DFT results

cubic silver(I) oxide in Pn-3m, no. 224 by PBEsol → volume per atom 17 Å³ per atom; vs observed: volume = 17.50 Å³/atom (diffraction)
AlGa3O6 in R3, no. 146 by PBEsol → volume per atom 9 Å³ per atom
Na2ClBr in R-3m, no. 166 by PET-OMat-S+D3(BJ) (machine-learned potential) → volume per atom 24 Å³ per atom
Ba3Sr3PbSnO2 in P-4m2 by LDA → volume per atom 28 Å³ per atom
Pt2SSeTe2 in P3m1, no. 156 by PBEsol → volume per atom 21 Å³ per atom
Ti3Co3SiGe2 in P-6, no. 174 by PBE → volume per atom 14 Å³ per atom
RbBa3 in P63/mmc by PET-MAD-S 1.6 (machine-learned potential) → volume per atom 70 Å³ per atom
cadmium telluride by PBEsol → volume per atom 34 Å³ per atom; vs observed: volume = 34.01 Å³/atom (diffraction)
MgCd2Te2S in Imm2, no. 44 by PET-MAD-S 1.6 (machine-learned potential) → volume per atom 31 Å³ per atom
aluminium sulfide in R-3c, no. 167 by PBEsol → volume per atom 17 Å³ per atom
R-niobium(V) oxide by PBE → volume per atom 14 Å³ per atom; vs observed: volume = 14.64 Å³/atom (diffraction)
Mg4SnSi3N8 in R3m, no. 160 by r²SCAN → volume per atom 12 Å³ per atom